Computed values

Crystal & Space group & System & Functional & Remark & Result & measured \\
\hline
NbMnB & P-62m & - & r²SCAN & - & volume 11.0 Å³/atom & - \\
CaIr$_{3}$ & R$\bar{3}$m, #166 & - & r²SCAN & - & energy of formation -0.32 eV/atom & - \\
CMg$_{2}$N$_{2}$O & C2/m, #12 & - & r2SCAN+rVV10 & - & volume 10.1 Å³/atom & - \\
AlAsCaCdS$_{2}$ & R3m, #160 & - & r2SCAN+rVV10 & - & volume 23.6 Å³/atom & - \\
FNiSe$_{5}$Si$_{2}$ & P1, #1 & - & r2SCAN+rVV10 & - & volume 23.8 Å³/atom & - \\
NiGaSbS4 & P4122 & - & r2SCAN+rVV10 & - & largest atomic moment 1.41 μB; magnetisation 0.00 T; lead of parallel spins over the best other order -22 meV per magnetic atom & - \\
Al$_{3}$S$_{6}$Y & Pbca, #61 & - & r2SCAN+rVV10 & - & theoretical least direct gap 2.83 eV & - \\
Fe$_{4}$TiW$_{3}$ & Im$\bar{3}$m, #229 & - & r²SCAN & - & net moment 0.78 μB/atom & - \\
Cl$_{6}$Ga$_{20}$O$_{34}$Sr$_{7}$ & R$\bar{3}$, #148 & - & r²SCAN & - & volume 14.0 Å³/atom & - \\
OS$_{3}$V$_{2}$ & P2$_{1}$/m, #11 & - & r2SCAN+rVV10 & the magnetic order is undecided & net moment 0.33 μB/atom & - \\
Ca$_{4}$O$_{5}$Ti & Cmcm, #63 & - & r2SCAN+U & - & energy of formation -3.09 eV/atom & - \\
(CO2)3(Cl2) & R-3c & - & r²SCAN & - & volume 19.9 Å³/atom & - \\
CCrMnTi & P4/mmm, #123 & - & GGA-PBEsol & - & largest atomic moment 1.47 μB; magnetisation 0.27 T; size of the spin polarisation at Fermi level 34 % & - \\
BaNaO$_{6}$ReTa & F$\bar{4}$3m, #216 & (100) facet & r²SCAN & - & surface energy 1.30 J/m2 & - \\
CuNbO$_{5}$Ti & P2$_{1}$, #4 & - & r²SCAN & - & net moment 0.00 μB/atom & - \\
NaSbTe$_{2}$ & R$\bar{3}$m, #166 & - & r2SCAN+rVV10 & - & volume 31.0 Å³/atom & - \\
Mn$_{2}$P$_{2}$Y & I4/mmm, #139 & - & r2SCAN+rVV10 & - & energy of formation -0.95 eV/atom & - \\
Fe3Ni2Cu3 & P4mm & - & r²SCAN & - & energy of formation 0.04 eV/atom & - \\
rhombohedral GeSe & - & treated as non-magnetic & r2SCAN+rVV10 & - & volume 22.9 Å³/atom & GeSe (Pnma): volume 22.91 Å³/atom (diffraction) \\
AsIrTi & Pnma, #62 & - & r2SCAN+rVV10 & - & shear modulus 84 GPa; Young's modulus 223 GPa & - \\
AlNTi$_{2}$ MAX phase & - & - & r²SCAN & - & volume 13.1 Å³/atom & - \\
B$_{8}$TiZr$_{3}$ & P6/mmm, #191 & - & r²SCAN & - & shear modulus 242 GPa; Young's modulus 548 GPa & - \\
Mg$_{2}$O$_{5}$Y$_{2}$ & P2$_{1}$/m, #11 & treated as non-magnetic & r2SCAN+U & - & volume 12.6 Å³/atom & - \\
B$_{3}$Ga$_{2}$ & C2/m, #12 & - & r²SCAN & - & volume 12.0 Å³/atom & - \\
Na$_{4}$O$_{5}$Ru & C2, #5 & - & r²SCAN & - & largest atomic moment 0.88 μB; magnetisation 0.00 T & - \\
marcasite-type FeSe$_{2}$ & Pnnm, #58 & - & r²SCAN & - & density 7.19 g/cm³; energy above competing phases 21 meV/atom; cohesive energy 3.54 eV/atom & density 7.2 g/cm³ (ferroselite, directly measured, natural mineral) \\
CoF$_{7}$Mo & P$\bar{1}$, #2 & - & r2SCAN+U+rVV10 & the magnetic order is undecided & net moment 0.00 μB/atom & - \\
MoNbTi$_{2}$ & Immm, #71 & - & r²SCAN & - & bulk modulus 157 GPa & - \\
FeN$_{6}$P$_{3}$ & Pna2$_{1}$, #33 & - & r2SCAN+rVV10 & - & largest atomic moment 3.61 μB; magnetisation 0.00 T; lead of parallel spins over the best other order -46 meV per magnetic atom & - \\
chalcopyrite GeP$_{2}$Zn & - & light: 520, lifetime: 1, gap: HSE06, bands: semilocal & a photovoltaic cell's simulation (drift-diffusion, with HSE06's gap and AMSET on r2SCAN's bands) & - & cell efficiency under the laser at 520 nm 30.0 %; open-circuit voltage under the laser at 520 nm 1.27 V; short-circuit current per watt under the laser at 520 nm 331 mA/W; fill factor under the laser at 520 nm 71 % & - \\
Co$_{3}$RhSi$_{2}$ & P2$_{1}$/m, #11 & treated as non-magnetic & r²SCAN & - & density 8.42 g/cm³; cohesive energy 5.20 eV/atom; states at Fermi level 0.893 per eV per atom & - \\
Ba$_{6}$F$_{36}$HIn$_{6}$Li$_{6}$NO & P1, #1 & - & r²SCAN & - & density 4.57 g/cm³; energy above competing phases 130 meV/atom; cohesive energy 4.48 eV/atom & - \\